* ordered Ga0.4Al0.6N (R3m), -3.6% biaxial strain in the (0001) plane, other dimensions held: DFT-HSE06 calculated Eg^dir 4.581 eV; vs expt.: Ga0.4Al0.6N (alloy, P63mc): band gap = 5.0 eV (film, 10 K, band-edge photoluminescence peak)
* RePt5 (Cmmm): DFT-r2SCAN density of states N(E) averaged over approximately EF ± 0.2 eV 1.013 states/eV per atom
* LiCd2InTe4 (I-42m): DFT-HSE06 cell volume per atom 34.2 Å3/atom
* AgAuLa2O6 (Pm): DFT-r2SCAN (remark: doubtful) average electron effective mass 3.21 m₀
* ScNiGe (Pnma): MACE-MPA-0 (machine-learned potential) cell volume per atom 15.6 Å3/atom
* CuNiRhTa (I-4m2): DFT-r2SCAN a 3.814 Å, length of lattice vector c 7.287 Å, theoretical density 12.72 g/cm^3, ⟨dNN⟩ 2.637 Å
* Y2Sc4In2PN (I4/mmm): rev-vdW-DF2 heat of formation -0.97 eV atom⁻¹
* AlC2Ti (P4/mmm): PET-OMAD-S (machine-learned potential) cell volume per atom 9.8 Å3/atom
* ordered Mg0.2Zn0.8Se (I-4m2), -4.5% biaxial strain in the (001) plane: r²SCAN+D4 (remark: without LO-TO splitting) highest phonon wavenumber at q = 0 (without LO–TO splitting) 370 1/cm
* ordered Al0.5Ga0.5SbO4 (P2), +1% biaxial strain in the (001) plane: DFT-r2SCAN cell volume per atom 10.4 Å3/atom
* ordered Zr0.25Ti0.75S2 (R-3m): DFT-PBEsol cell volume per atom 19.6 Å3/atom
* VIr3 (Pmmn): DFT-PBEsol electron-phonon coupling constant λ 0.361, electron mean free path λ (300 K) 6.651 nm
* ordered Rb0.5Na0.5ZnSb (P-3m1): DFT-PBEsol elastic-constant Debye temperature TD 223.3 K
* aluminum nitride (AlN) (Fm-3m): MEAM (force field) E − EWZ 66.22 meV/atom
* AgInC4N4 (P-43m), at 1.5 GPa: DFT (LDA) (remark: without LO-TO splitting) highest phonon wavenumber at q = 0 (without LO–TO splitting) 2280 1/cm
* ordered Ba0.2Sr0.4Ca0.4Te (C2/m): DFT-r2SCAN longitudinal sound speed in the polycrystalline material 3.736 km s⁻¹, transverse elastic wave velocity in the polycrystal 2.185 km s⁻¹, elastic-constant Debye temperature TD 216.9 K
* Ni3Ta (P63/mmc): optB88-vdW cell volume per atom 12.3 Å3/atom; vs expt.: Ni3Ta (Pmmn): volume = 12.22 Å³/atom (diffraction)
* Al2GaLu2N5 (I-4m2): DFT-r2SCAN calculated energy gap 2.22 eV
* ordered AlAs0.8Sb0.2 (I-4): DFT-PBEsol static dielectric constant 12.1
* ordered Mg0.25Zn0.75S0.75Te0.25 (P3m1): DFT-HSE06 calculated energy gap 1.05 eV
* AlNi2Y (P63/mmc): DFT-PBEsol lowest zone-centre optic mode frequency (negative when imaginary) 89.30 1/cm, phonon-limited basal-plane resistivity at room temperature 11.47 uOhm cm, phonon-limited electrical resistivity ρc at room temperature 22.77 uOhm cm, electron-phonon coupling constant λ 0.289, electron mean free path λ (300 K) 8.464 nm
* InN7Sc6 (R-3): DFT-HSE06 calculated energy gap 1.70 eV
* La2O6ScY (P-6m2): vdW-DF3-opt2 bulk modulus 107 GPa
* Na2O6TeTi (R3), -1.6% biaxial strain in the (0001) plane: DFT-r2SCAN strain energy 6.070 meV/atom, mean biaxial stress (tension positive) -4.989 GPa
* In3N4Ti (Pm): DFT-PBEsol (remark: without LO-TO splitting) highest phonon wavenumber at q = 0 (without LO–TO splitting) 589 1/cm
* B2 ruthenium aluminide (Pm-3m): DFT-PBEsol cell volume per atom 13.2 Å3/atom; vs expt.: volume = 13.39 Å³/atom (diffraction)
* ordered Ba0.75Sr0.25O (Cmmm): DFT-PBEsol heat of formation -2.63 eV atom⁻¹
* As2Au3Cu3 (Fmmm): DFT-PBEsol (remark: doubtful) average ε∞ 11.98, direction-averaged n(0) 3.461
* AuF6PdRb2 (Fm-3m): SevenNet-l3i5 (machine-learned potential) heat of formation -1.83 eV atom⁻¹
* Ga2Se2SrTe2 (Cccm): DFT-r2SCAN heat of formation -1.05 eV atom⁻¹
* ScYN2 (Pmmn), on the lattice of ScInN2: r²SCAN+rVV10 calculated energy gap 0.22 eV
* Mg2Co3Ga (R-3m), -1% biaxial strain in the (0001) plane: DFT-PBEsol magnetic moment per atom 0.61 μ_B/atom